Computed values

When Mg2Ge (Fm-3m) is measured, a = 6.385 Å (antifluorite).
Task: estimate the rVV10 result for antifluorite Mg$_{2}$Ge.
Answer: length of lattice vector a 6.432 angstrom

In the lab, LuPt3 (Pm-3m) shows a = 4.027 Å (diffraction).
Q: What does r2SCAN+D3 give for L12 LuPt$_{3}$?
A: The length of lattice vector a is 4.031 angstrom.

In the lab, Mn2Mo3O8 (P63mc) shows a = 5.799, c = 10.268 Å (diffraction).
Q: What does revTPSS give for Mn2Mo3O8 (P63mc)?
A: The length of lattice vector a is 5.785 angstrom and the unit-cell parameter c is 10.222 angstrom.

Experiment gives Dy2O3 (Ia-3) a = 10.65 Å (D5_3 (bixbyite type), diffraction).
Q: What does DFT (PBEsol) give for cubic Dy$_{2}$O$_{3}$?
A: The length of lattice vector a is 10.545 angstrom.

In the lab, SrS (Fm-3m) shows a = 6.02 Å (298 K).
Q: What does MS2 give for rocksalt SrS?
A: The length of lattice vector a is 6.024 angstrom.

Experiment gives Rh2CuSn (Fm-3m) a = 6.146 Å (Heusler).
Task: estimate the LAK result for Heusler Rh$_{2}$CuSn.
Answer: length of lattice vector a 6.270 angstrom

When CsYTe3O8 (R-3) is measured, a = 7.377, c = 28.933 Å (298 K, diffraction).
Task: estimate the LAK result for CsYTe$_{3}$O$_{8}$ (No. 148).
Answer: length of lattice vector a 7.399 angstrom and unit-cell parameter c 29.455 angstrom

Task: estimate the r2SCAN0 result for Nb$_{3}$Se$_{5}$Cl$_{7}$ (No. 11).
Answer: length of lattice vector a 8.163 angstrom, b 12.647 angstrom, unit-cell parameter c 8.283 angstrom and beta 108.45 deg

When HgIn2Se4 (I-4) is measured, a = 5.764, c = 11.8 Å.
Task: estimate the LAK result for HgIn$_{2}$Se$_{4}$ (No. 82).
Answer: length of lattice vector a 6.059 angstrom and unit-cell parameter c 11.853 angstrom

Task: estimate the r2SCAN+D3 result for SrGeO3 (Pm-3m).
Answer: length of lattice vector a 3.791 angstrom

Task: estimate the PBE+U result for beta-MgMoO4 (C2/m).
Answer: length of lattice vector a 10.414 angstrom, b 9.421 angstrom, unit-cell parameter c 7.102 angstrom and beta 106.58 deg

Measurements on KH (Fm-3m) find a = 5.7 Å (B1).
Task: estimate the vdW-DF-cx result for KH (Fm-3m).
Answer: length of lattice vector a 5.658 angstrom

Measurements on Ni2ZrAl (Fm-3m) find a = 6.12 Å.
Q: What does DFT (PBE) give for Ni2ZrAl (Fm-3m)?
A: The length of lattice vector a is 6.129 angstrom.

Measurements on RbTiO(AsO4) (Pna21) find a = 13.261, b = 6.679, c = 10.769 Å (295 K, diffraction, on the paper's own axes).
Task: estimate the r2SCAN0 result for RbTiO(AsO$_{4}$) (No. 33).
Answer: length of lattice vector a 13.189 angstrom, b 6.653 angstrom and unit-cell parameter c 10.691 angstrom

When Ta2Al (P42/mnm) is measured, a = 9.828, c = 5.232 Å (Nb2Al type).
Task: estimate the r2SCANh result for σ-Ta$_{2}$Al.
Answer: length of lattice vector a 9.906 angstrom and unit-cell parameter c 5.177 angstrom

In experiments on MnGa4 (Im-3m), a = 5.596 Å (cubic PtHg4 type, 300 K, powder X-ray diffraction).
Q: What does LAK give for MnGa$_{4}$ (No. 229)?
A: The length of lattice vector a is 5.716 angstrom.

Task: estimate the vdW-DF-cx result for orthorhombic Al$_{2}$W$_{3}$O$_{12}$.
Answer: length of lattice vector a 12.606 angstrom, b 9.102 angstrom and unit-cell parameter c 9.179 angstrom

Experimentally, YF3 (Pnma) has a = 6.353, b = 6.85, c = 4.393 Å (diffraction, on the paper's own axes).
Q: What does DFT (PBE) give for beta-YF$_{3}$?
A: The length of lattice vector a is 6.187 angstrom, the b is 6.926 angstrom and the unit-cell parameter c is 4.833 angstrom.

When ZrGeO4 (I41/a) is measured, a = 4.87, c = 10.57 Å (scheelite type).
Q: What does BLYP give for scheelite-type ZrGeO$_{4}$?
A: The length of lattice vector a is 4.952 angstrom and the unit-cell parameter c is 10.846 angstrom.

As measured, BaSnS2 (P21/c) has a = 6.092, b = 12.162, c = 6.246 Å (monoclinic, P21/c setting, powder XRD, on the paper's own axes).
Task: estimate the r2SCAN+rVV10 result for BaSnS$_{2}$ (No. 14).
Answer: length of lattice vector a 6.102 angstrom, b 12.155 angstrom, unit-cell parameter c 6.262 angstrom and beta 97.26 deg

Experimentally, K2ZnSn2Se6 (P4/ncc) has a = 8.151, c = 19.57 Å (293 K, diffraction).
Q: What does AM05 give for K2ZnSn2Se6 (P4/ncc)?
A: The length of lattice vector a is 8.361 angstrom and the unit-cell parameter c is 19.585 angstrom.

Measurements on Cs2HgCl4 (Pnma) find a = 9.773, b = 7.528, c = 13.373 Å (diffraction, on the paper's own axes).
Q: What does BEEF-vdW give for Cs2HgCl4 (Pnma)?
A: The length of lattice vector a is 10.228 angstrom, the b is 7.863 angstrom and the unit-cell parameter c is 13.884 angstrom.

Measurements on CsTa3O12Se2 (P-3m1) find a = 5.515, c = 10.571 Å (293 K, diffraction).
Q: What does revPBE give for trigonal CsTa3O12Se2 (P-3m1)?
A: The length of lattice vector a is 5.620 angstrom and the unit-cell parameter c is 11.337 angstrom.

Measurements on NdPt2 (Fd-3m) find a = 7.694 Å (diffraction).
Task: estimate the DFT (PBE) result for cubic Laves phase NdPt$_{2}$.
Answer: length of lattice vector a 7.806 angstrom